1. strontium beryllium chromium nitride Sr2BeCrN4 (space group Cmc2_1, #36): r²SCAN volume 13.4 Å³/atom
2. tungsten molybdenum oxide WMoO6 (space group P2/c, #13): HSE volume 13.9 Å³/atom
3. Cs2CuBi (space group Cmcm): r2SCAN+rVV10 volume 40.9 Å³/atom
4. LaMn12B6 (space group C2/m), no spin: r²SCAN volume 10.0 Å³/atom
5. rubidium barium nickel oxide RbBaNiO3 (space group P2_1/m, #11): HSE volume 18.8 Å³/atom
6. intermetallic Nb5Ir3 (space group P6_3/mcm, #193): GGA-PBE volume 17.4 Å³/atom
7. Cs3V4F12 (space group R3m): r2SCAN+U volume 16.8 Å³/atom
8. EuB2O3F2 (space group P31m): r2SCAN+rVV10 volume 9.7 Å³/atom
9. Mn5NiGa3 (space group C2/m): GGA-PBE volume 12.9 Å³/atom
10. K2Hg2PtCl8 (space group C2/m): r2SCAN+rVV10 volume 25.9 Å³/atom
11. pyrochlore lutetium dititanate: r²SCAN volume 11.4 Å³/atom
12. B2SeS2 (space group P2_1/m, #11): r²SCAN volume 23.3 Å³/atom
13. intermetallic ZrNbNi2Ga2 (space group P-62m, #189): r²SCAN volume 14.9 Å³/atom
14. zinc nickel oxide ZnNi3O4 (space group Pm-3m, #221): r²SCAN volume 9.2 Å³/atom
15. cesium manganese phosphide CsMnP (space group P4/nmm, #129): GGA-PBE volume 34.1 Å³/atom
16. intermetallic Gd2Ag2Zn (space group P4/mbm, #127): r²SCAN volume 23.4 Å³/atom
17. KC2N3 (space group P-6), no spin: r²SCAN volume 18.1 Å³/atom; vs experimental value: KC2N3 (P21/c): volume = 17.37 Å³/atom (diffraction)
18. Na2ZnSiS4 (space group Pc, #7): HSEsol volume 22.1 Å³/atom
19. Cu2BeSiTe4 (space group I-42m, #121): r²SCAN volume 25.1 Å³/atom
20. AcICl3 (space group P2_1, #4): r2SCAN+rVV10 volume 31.4 Å³/atom
21. lanthanum rhodium germanide LaRh3Ge2 (space group Cccm, #66), without spin polarization: r²SCAN volume 17.4 Å³/atom
22. Co2SiSe4 (space group Pban, #50): r2SCAN+rVV10 volume 24.0 Å³/atom
23. Fe2TcO3Cl4 (space group Immm, #71): r2SCAN+U+rVV10 volume 17.3 Å³/atom
24. intermetallic Cs2Au2Hg (space group Ibam, #72): GGA-PBE volume 44.3 Å³/atom
25. PdAsP (space group P213): r²SCAN volume 17.0 Å³/atom
26. LiTaOF4 (space group C2/c, #15): r2SCAN+rVV10 volume 12.7 Å³/atom
27. Na2ZnCo2O5 (space group P-3): r²SCAN volume 10.7 Å³/atom
28. copper nickel oxide CuNi3O4 (space group Cmmm, #65): r²SCAN volume 9.2 Å³/atom
29. intermetallic HfFeRh2 (space group Fm-3m, #225): r²SCAN volume 15.2 Å³/atom
30. copper iron chromium sulfide CuFeCr4S8 (space group F-43m, #216): GGA-PBE volume 17.2 Å³/atom; vs experimental value: volume = 17.36 Å³/atom (diffraction)
31. Ba3Ce4O9 (space group R3): r²SCAN volume 19.0 Å³/atom
32. potassium hexachlorotantalate(V) (space group I-4, #82): r2SCAN+rVV10 volume 28.7 Å³/atom